With LDA, we obtain for the (11$\bar{2}$0) ordered Sn$_{0.5}$Ge$_{0.5}$ surface (P3m1) (film thickness: 8.6 Å, termination: H) (remark: doubtful: it includes the strain energy of another functional's geometry) a surface formation energy with respect to the bulk and H$_{2}$ molecules of 0.290 J/m^2.
With PBEsol, we obtain for the (110) CsRbPtCl$_{6}$ surface (F$\bar{4}$3m) (7.4 Å slab) an E$_{vac}$ − E$_{CBM}$ of 4.68 eV.
Calculations on neutral interstitial germanium (Ge$_{i}$) in SnGeSi$_{10}$ (Cm) (36-atom cell, μ$_{i}$ = μ$_{i}$(pure element)) with r2SCAN (remark: doubtful) yield a defect formation energy of 3.97 eV.
Calculations on a sheet of CrMnP2S6 (C2) (2 layers) with LDA yield a net magnetization of 0.70 μ_B/atom.
Calculations on the (001) surface of monoclinic HfO2 (P21/c) (7.9 Å film) with r2SCAN yield a surface energy γ of 1.60 J/m^2.
With PBEsol, we obtain for a neutral sulfur vacancy (V$_{S}$) in titanium(II) sulfide (TiS) (P6$_{3}$/mmc) (supercell size: 36 atoms) a DOS near E$_{F}$ (about ±0.4 eV) of 0.665 states/eV per atom.
With r2SCAN, we obtain for a neutral nickel vacancy (V$_{Ni}$) in PdNiSi$_{2}$ (Pmn2$_{1}$) (32-atom cell, μ$_{i}$ = μ$_{i}$(pure element)) a defect formation energy of 1.98 eV.
Calculations on neutral antisite selenium on the gallium sublattice (Se$_{Ga}$) (site 2 of 2) in γ-gallium(II) selenide (R3m) (supercell size: 28 atoms) with LDA yield a cell spin magnetic moment of 0.999 Bohr magnetons and a highest spin moment of any atom of 0.367 Bohr magnetons.
Calculations on a neutral nitrogen vacancy (V$_{N}$) (next to 3 Al and 1 Ga) in ordered Ga$_{0.5}$Al$_{0.5}$N (P3m1) (36-atom cell, μ$_{i}$ = μ$_{i}$(pure element)) with PET-OMat-S (machine-learned potential) yield a defect formation energy of 4.15 eV.
With PET-MAD-S 1.6 (machine-learned potential), we obtain for a neutral carbon vacancy (V$_{C}$) (site 2 of 3) in ordered Hf$_{0.8}$Zr$_{0.2}$C (R$\bar{3}$m) (30-atom cell, μ$_{i}$ = μ$_{i}$(pure element)) a defect formation energy of 1.16 eV.
With r2SCAN+rVV10, we obtain for a 2D sheet of BiSbTe$_{3}$ (R3m) (2-layer slab) a computed E$_{g}$^dir of 0.602 eV.
Calculations on hafnium trisulphide (HfS$_{3}$) (P2$_{1}$/m) with HSE06@PBE yield a computed E$_{g}$^dir of 2.044 eV. Experiment gives HfS3 (monoclinic ZrSe3-type, P21/m) a smallest direct gap of 2.3 eV (nanostructure, UV-vis-NIR absorption).
With PBE+D3(BJ), we obtain for a neutral phosphorus vacancy (V$_{P}$) in ordered AlAs$_{0.5}$P$_{0.5}$ (P$\bar{4}$m2) (supercell size: 64 atoms) a cell spin magnetic moment of 0.996 Bohr magnetons and a highest spin moment of any atom of 0.034 Bohr magnetons.
Calculations on a neutral tantalum vacancy (V$_{Ta}$) (site 1 of 3) in ZrTa$_{5}$C$_{6}$ (P$\bar{3}$m1) (supercell size: 36 atoms) with rev-vdW-DF2 yield a DOS near E$_{F}$ (about ±0.4 eV) of 0.272 states/eV per atom.
With LDA, we obtain for GeScBiTe4 (I-4m2) (remark: doubtful: the cell and its end members may not have kept one structure) a ΔH$_{mix}$ relative to GeSc$_{2}$Te$_{4}$ (I$\bar{4}$m2) and GeBi$_{2}$Te$_{4}$ (I$\bar{4}$m2) of 30.30 meV/atom.
With PBE+D3, we obtain for a (11$\bar{2}$0) slab of magnesium germanium nitride (MgGeN$_{2}$) (P3m1) (8.1 Å slab) an E$_{vac}$ − E$_{CBM}$ of 4.22 eV.
Calculations on a 2D sheet of ordered GeSe$_{0.5}$Te$_{0.5}$ (P2$_{1}$/m) (2-layer slab) with rev-vdW-DF2 (remark: doubtful: the cells may differ in a second way, such as a distortion that only some of them made, so their differences needn't come from the stated change) yield a cleavage energy E$_{cl}$ of 0.49 J/m^2.
With PBEsol, we obtain for Cd2Hg2S3Se (P3m1) a computed electronic band gap of 0.00 eV.
Calculations on a 2D sheet of alpha-tin(II) selenide (Pnma) (3-layer slab) with WC yield an E$_{vac}$ − E$_{VBM}$ of 4.39 eV. When SnSe (orthorhombic (GeS-type, Pnma)) is measured, the ionisation energy is 4.92 eV ((100) face, XPS secondary cut-off).
Calculations on a neutral Ge-on-Si antisite (site 1 of 2) in Ge2Si3O10 (C2) (30-atom cell, from the pure elements) with r2SCAN (remark: doubtful: it includes the strain energy of another functional's geometry) yield a defect formation energy of 3.86 eV.
Calculations on the (11$\bar{2}$0) Ti$_{3}$NbAl$_{2}$C$_{2}$ surface (P3m1) (6.1 Å slab) with PBE yield a DOS near E$_{F}$ (about ±0.2 eV) of 0.658 states/eV per atom.
Calculations on BiSb$_{3}$Se$_{2}$Te$_{4}$ (Cm) with PBE yield a formation energy of -0.20 eV/atom.
Calculations on a 2D sheet of SbNbS$_{4}$ (P2/m) (1-layer slab) with PBE (remark: doubtful: it includes the strain energy of another functional's geometry) yield a formation energy of -0.56 eV/atom.
Calculations on a neutral sulfur vacancy (V$_{S}$) (3-fold site) in Cs$_{4}$Au$_{6}$S$_{5}$ (P31m) (30-atom cell, μ$_{i}$ = μ$_{i}$(pure element)) with PBEsol yield a defect formation energy of 1.57 eV.
Calculations on a neutral nitrogen vacancy (Vac$_{N}$) in V$_{4}$C$_{3}$N (Pm$\bar{3}$m) (supercell size: 32 atoms) with PBEsol yield an average outward displacement of the defect's nearest neighbors of 0.151 Å and a maximum host-atom displacement of 0.151 Å.
With PBE, we obtain for a (100) slab of zirconium cobalt trihydride (ZrCoH$_{3}$) (Cmcm) (3.5 Å slab) a surface energy γ of 1.50 J/m^2.
Calculations on Si substituting for Al in layered hexagonal AlN (P63/mmc) (1 in 16) with PBEsol yield a lattice constant a of 3.305 Å, a unit cell dimension c of 4.127 Å, a mean dopant-site bond length (CN = 5) of 1.879 Å and a relative change in volume per atom of -0.090 %.
With LAK, we obtain for the (11$\bar{2}$0) LaBiS$_{3}$ surface (P3m1) (9.2 Å slab) (remark: doubtful: it includes the strain energy of another functional's geometry) a surface energy γ of 0.29 J/m^2.
With PBE+D3(BJ), we obtain for a 2D sheet of BiSb$_{3}$S$_{3}$Te$_{3}$ (Cm) (2-layer slab) (remark: doubtful) an E$_{vac}$ − E$_{CBM}$ of 4.60 eV.
With PET-OMAD-S+D3(BJ) (machine-learned potential), we obtain for BiSb$_{3}$Se$_{3}$Te$_{3}$ (Cm) an average volume per atom of 27.7 Å3/atom.
With r2SCAN, we obtain for the (100) wurtzite-derived beta-copper(I) gallium oxide surface (5.3 Å slab) an E$_{vac}$ − E$_{CBM}$ of 4.01 eV.
With r2SCAN, we obtain for MoTa2VO8 (Cm) a highest spin moment of any atom of 1.691 Bohr magnetons.